Simulation summary

compound & symmetry & measured & theory & formation energy [eV/atom] \\
\hline
Co$_2$Al$_5$ & P6$_3$/mmc & formation enthalpy = -290 kJ/mol, or -0.43 eV/atom (experimental value quoted from de Boer et al.) & vdW-DF-cx & -0.46 \\